Computed values

Task: estimate the DFT-PBEsol result for RuAg3 (P-6m2) (on the lattice of RuRh3) (remark: doubtful).
Answer: net magnetic moment 0.11 μB/atom

Task: estimate the DFT (r2SCAN) result for Ir10CoNi (I4/mmm).
Answer: net magnetic moment 0.27 μB/atom

Task: estimate the HISS result for CuSiSO₂ (Pmc2₁) (at 4 GPa) (remark: doubtful).
Answer: net magnetic moment 0.20 μB/atom

Task: estimate the BEEF-vdW result for AlCr (Pm3̄m) (remark: not the ground state).
Answer: net magnetic moment 1.34 μB/atom

Q: What does r2SCAN+rVV10 give for FeTe (P63/mmc)?
A: The net magnetic moment is 1.35 μB/atom.

Task: estimate the DFT (LDA) result for FeNbV₂ (P4/mmm).
Answer: net magnetic moment 0.07 μB/atom

Task: estimate the SCAN+rVV10 result for SnRuCoMn (Pmmm).
Answer: net magnetic moment 1.16 μB/atom

Q: What does hybrid DFT (HSE06) give for Al₄Fe₅Si (P4/mmm) (+1.5% (110) biaxial strain) (remark: doubtful: the cell isn't fully relaxed)?
A: The net magnetic moment is 0.78 μB/atom.

Task: estimate the DFT-PBEsol result for WMoSc₂Mg₂O₈ (C2/m) (uniaxial strain ε = -1.5% along [010]) (remark: not the ground state).
Answer: net magnetic moment 0.00 μB/atom

Q: What does PBEsol+U give for TbSF (P4/nmm)?
A: The net magnetic moment is 2.00 μB/atom.

Q: What does r2SCAN+rVV10 give for AsCrF₆ (R3̄)?
A: The net magnetic moment is 0.38 μB/atom.

When unstrained GaFeMn2 (tetragonal Heusler (D0_22-type), I4/mmm) is measured, the saturation moment per atom is 0.1775 μB (5 K, magnetometry).
Q: What does DFT (r2SCAN) give for cubic GaFeMn₂ (-3% biaxial strain parallel to (001), zero out-of-plane strain)?
A: The net magnetic moment is 1.76 μB/atom.

Q: What does r2SCAN+rVV10 give for MnPt (P4/mmm)?
A: The net magnetic moment is 0.00 μB/atom.

Q: What does hybrid DFT (HSE06) give for MnO (P6₃mc) (in the unit cell of CdO)?
A: The net magnetic moment is 2.50 μB/atom.

Q: What does WC give for Ni₅Pt (P4/mmm)?
A: The net magnetic moment is 0.58 μB/atom.

Q: What does MS-PBEl give for Cr6Al2GaC3 (C2/m)?
A: The net magnetic moment is 0.41 μB/atom.

Task: estimate the r2SCAN+rVV10 result for CrLi₂O₂ (P3̄m1) (remark: not the ground state).
Answer: net magnetic moment 0.59 μB/atom

Task: estimate the DFT-PBEsol result for Pd₅CuTi₂ (I4/mmm).
Answer: net magnetic moment 0.11 μB/atom

Task: estimate the hybrid DFT (HSE06) result for AgCo₂Zr₂ (Immm) (remark: doubtful: it relaxed to a cell whose proportions differ from the given one's by over 8%).
Answer: net magnetic moment 0.27 μB/atom

Task: estimate the rMS-RPBEl result for RuMnHf₂ (Fm3̄m).
Answer: net magnetic moment 0.03 μB/atom

Q: What does rVV10 give for LiMnCl6 (C2/m) (on the lattice of LiTcCl6)?
A: The net magnetic moment is 0.25 μB/atom.

Task: estimate the r2SCAN+rVV10 result for Mn3Si (Pm-3m) (on the lattice of Mn3Ge).
Answer: net magnetic moment 2.31 μB/atom

Q: What does DFT (r2SCAN) give for NiPdAg₃ (P2/m) (at 16 GPa)?
A: The net magnetic moment is 0.09 μB/atom.

Q: What does hybrid DFT (HSE06) give for Cu₄PtCoMg₂ (I4/mmm) (remark: not the ground state)?
A: The net magnetic moment is 0.25 μB/atom.

Q: What does HISS give for GaMn (Pm3̄m)?
A: The net magnetic moment is 2.16 μB/atom.

Task: estimate the DFT (r2SCAN) result for Ti5CN4 (P-6m2).
Answer: net magnetic moment 0.16 μB/atom

Task: estimate the DFT (r2SCAN) result for W2MnS4Se2 (P3m1) (remark: not the ground state).
Answer: net magnetic moment 0.33 μB/atom

Task: estimate the DFT (r2SCAN) result for NiCu₂SiO₄ (P2/m) (ε = +1.6% along [001], all other strain components zero).
Answer: net magnetic moment 0.25 μB/atom

Q: What does DFT-PBEsol give for V₄WMn (I4̄m2)?
A: The net magnetic moment is 0.29 μB/atom.

Task: estimate the DFT (r2SCAN) result for CuNi (Pm3̄m) (in the unit cell of PdCu).
Answer: net magnetic moment 0.23 μB/atom

Q: What does AM05 give for Al₂Mn (P4/mmm)?
A: The net magnetic moment is 0.44 μB/atom.

Q: What does LDA+U give for NiLaO₂ (P4/mmm) (-2.4% biaxial strain parallel to (001), zero out-of-plane strain)?
A: The net magnetic moment is 0.21 μB/atom.